r²SCAN run on InSe, two-dimensional (2D) nanosheet, uniaxial strain ε_yy = -1.6%, y in-plane and ⊥ shortest lattice vector finished: ionization potential (IP) = 6.26 eV
SCAN run on cotunnite (PbCl2) (Pnma), +2.25% biaxial strain in the (010) plane (remark: doubtful) finished: effective mass of electrons = 0.93 m_e
PBE+D3(BJ) run on beta-GaSe, pressurized to 1.5 GPa finished: V/N = 23.5 A^3/atom [lab value: GaSe (P63/mmc) at ambient pressure: volume = 24.13 Å³/atom (diffraction)]
PBE+D3(BJ) run on NbWS2Te2 (P3m1), under uniaxial strain of +0.8% in the [1-100] direction finished: V/N = 21.4 A^3/atom
SevenNet-0 (machine-learned potential) run on MnPO4 (Cmcm) finished: lowest zone-centre optic mode frequency (negative when imaginary) = 112.4 1/cm
PET-OMat-S (machine-learned potential) run on InScAlN3 (P3m1) finished: modulus of rigidity (Hill average) = 60.27 GPa, Young's modulus (Voigt–Reuss–Hill average) = 158.4 GPa, C11 = 229.6 GPa, C12 = 105.1 GPa, C13 = 100.7 GPa, C33 = 210.6 GPa
PET-OMAD-S (machine-learned potential) run on defect chalcopyrite CdGa2Se4 finished: V/N = 25.3 A^3/atom [lab value: volume = 25.28 Å³/atom (diffraction)]
HSE run on V2O5 (P-1) finished: calculated E_g = 3.31 eV [lab value: V2O5 (orthorhombic alpha-V2O5, Pmmn): optical gap = 2.47 eV (powder, UV-Vis absorption)]
GFN1-xTB (tight binding) run on TaPt3S6Se2 (P2/m), -1% biaxial strain in the (100) plane (remark: doubtful: the average over energy may be far from the value at the Fermi level itself, and can even change the other way) finished: average DOS within approximately ±0.4 eV of the Fermi level = 0.354 states/eV per atom
SevenNet-0 (machine-learned potential) run on Ag2Au2SSe (Amm2) finished: lowest zone-centre optic mode frequency (negative when imaginary) = 26.40 1/cm
GFN1-xTB (tight binding) run on ZrTi2SnS8 (C2/m), under uniaxial strain of +3% in the [100] direction (remark: doubtful: it relaxed to a cell whose proportions differ from the given one's by over 8%) finished: strain energy = 1.272 meV atom⁻¹, uniaxial stress σ (positive in tension) = 0.907 GPa
revPBE run on PbFCl-type SrFCl, (001) in-plane biaxial strain of +2.4% finished: effective mass of electrons = 0.58 m_e
MACE-MPA-0 (machine-learned potential) run on AgBiO2 (C2/m) finished: V/N = 19.7 A^3/atom
Stillinger-Weber (force field) run on HgCdSeTe (Pmm2) (remark: without LO-TO splitting) finished: maximum zone-center phonon frequency (no LO-TO splitting) = 232 1/cm
r2SCAN+D3(BJ) run on YPaO4 (I41/amd), (001) in-plane biaxial strain of +3% finished: hole effective mass (harmonic mean over directions) = 1.111 m_e, strain energy = 31.05 meV atom⁻¹, mean in-plane stress σ_∥ (positive = tensile) = 12.45 GPa
SevenNet-l3i5 (machine-learned potential) run on Ag3Cu3Sn2 (Pmm2), sheared by +4.5% between the [010] and [001] axes finished: strain energy = 1.474 meV atom⁻¹, shearing stress = 0.626 GPa
GGA-PBEsol run on AlBNP (P3m1), (0001) plane strained biaxially by -3%, remaining dimensions unchanged (remark: without LO-TO splitting) finished: maximum zone-center phonon frequency (no LO-TO splitting) = 901 1/cm
PW91 run on MgCd2ZnS4 (P3m1) finished: hole effective mass (harmonic mean over directions) = 0.457 m_e
HSEsol run on TiSi2O6 (C2) finished: calculated smallest direct gap = 6.111 eV
vdW-DF-C09 run on MgCd3S4 (Pm) finished: calculated smallest direct gap = 1.598 eV
r²SCAN run on rutile-type NiF2, (001) in-plane biaxial strain of +0.8% finished: magnetic moment per atom = 0.00 μ_B/atom
GGA-PBEsol run on Ge5SiN8 (Pm), under uniaxial strain of -1% in the [010] direction finished: strain energy = 1.514 meV atom⁻¹, uniaxial stress σ (positive in tension) = -3.985 GPa
WC run on GeSi5 (P3m1), pressurized to 4 GPa finished: calculated E_g = 0.38 eV
SevenNet-0 (machine-learned potential) run on α-cristobalite SiO2, under uniaxial strain of -1% in the [001] direction finished: V/N = 15.2 A^3/atom [lab value: unstrained SiO2 (P41212): volume = 14.40 Å³/atom (338 K, diffraction)]